cubic InS (space group F-43m), at 1.5 GPa | r²SCAN | density of states within about 0.2 eV of the Fermi level: 0.595 states/eV per atom | mean Fermi velocity: 4.555 10⁵ m/s | enthalpy relative to the I4/mmm structure: 413.7 meV/atom
trigonal Ni7Co2 (space group P-31m) | LDA (VWN) | density of states within about 0.2 eV of the Fermi level: 1.274 states/eV per atom | spin polarisation near the Fermi level: -74.29 % | largest spin moment on one atom: 1.659 μB
monoclinic Co2Cu2Ru3 (space group C2/m) | PBEsol+SOC | density of states within about 0.2 eV of the Fermi level: 1.127 states/eV per atom | largest spin moment on one atom: 1.243 μB | largest orbital moment on one atom, in size: 0.068 μB
cubic CoMn2Ge (space group F-43m), at 12 GPa | GGA-PBEsol | density of states within about 0.2 eV of the Fermi level: 0.807 states/eV per atom | mean Fermi velocity: 1.283 10⁵ m/s | spin polarisation near the Fermi level: 97.55 % | largest spin moment on one atom: 2.461 μB
rhombohedral NbHf3C2N2 (space group R3m) | HSE06 | density of states within about 0.2 eV of the Fermi level: 0.253 states/eV per atom
rhombohedral AlGa3BSb5 (space group R3m), (0001) in-plane biaxial strain of +3%, no out-of-plane cell relaxation | LDA | density of states within about 0.2 eV of the Fermi level: 0.050 states/eV per atom
HTT NiLa2O4, under +1.8% shear between [100] and [001] | GGA-PBEsol (remark: not the ground state) | density of states within about 0.2 eV of the Fermi level: 0.261 states/eV per atom | spin polarisation near the Fermi level: -57.48 % | largest spin moment on one atom: 0.365 μB [experimental value: unstrained NiLa2O4 (P42/ncm): ordered moment = 1.7 μB (for Ni, roughly)]
CdScAu (space group P-62m) | r²SCAN | density of states within about 0.2 eV of the Fermi level: 0.697 states/eV per atom